Simulation summary

| formula | space group | system | theory | remark | result | experimental value |
|---|---|---|---|---|---|---|
| InBPSb | Pmm2 | - | PBE+D3(BJ) | - | density of states within about 0.2 eV of the Fermi energy 0.472 states/eV per atom; mean carrier speed at the Fermi energy 6.390 10⁵ m/s | - |
| zirconium mononitride | P6₃/mmc, #194 | +0.5% uniaxial strain parallel to [0001] | DFT-LDA | - | theoretical energy band gap 0.0 eV | unstrained ZrN (phase not stated): band gap = 0 eV (metallic, no gap) |
| hexagonal Mg₂Ni | P6₂22, #180 | -1% uniaxial strain parallel to [0001] | PW91 | - | density of states within about 0.4 eV of the Fermi energy 0.459 states/eV per atom | - |
| La3Ta2N3O4 | I-4m2 | -2.25% uniaxial strain along [110] | GGA-PBEsol | - | density of states within about 0.4 eV of the Fermi energy 0.255 states/eV per atom; energy difference ΔE with respect to the unstrained lattice 4.404 meV/atom; tension-positive uniaxial stress -4.445 GPa | - |
| CoAgCu | P3m1, #156 | (0001) biaxial strain, ε = -4.5% | EAM (force field) | - | energy difference ΔE with respect to the unstrained lattice 46.15 meV/atom; avg. in-plane stress (+ = tension) -13.34 GPa | - |
| Ni2Si | Pnma | - | GGA-PBEsol | - | average volume per atom 11 Å3/atom | volume = 10.87 Å³/atom (diffraction) |
| Ti3Al3C5 | P63/mmc | - | SevenNet-0 (machine-learned potential) | - | formation energy -0.6 eV/atom | - |
| wurtzite SiGe | P63mc | +2.4% biaxial strain in the (0001) plane | DFT-LDA | - | average volume per atom 21 Å3/atom | - |
| vanadium diboride | P6/mmm, #191 | in the TiB₂ lattice | GGA-PBE | - | in-plane ρλ product 8.038 10⁻¹⁶ Ω m²; bulk resistivity × MFP, c direction 6.142 10⁻¹⁶ Ω m² | - |
| InAl₆Sb₅As₂ | Imm2, #44 | - | r2SCAN meta-GGA | - | effective mass of electrons 0.17 mₑ | - |
| sodium niobium oxide | R3m, #160 | -0.8% uniaxial strain parallel to [0001] | GGA-PBEsol | - | effective mass of electrons 0.77 mₑ | - |
| K₂Zn₃P₂Br₂ | Ima2, #46 | - | PET-OMAD-S (machine-learned potential) | doubtful | formation energy -0.7 eV/atom | - |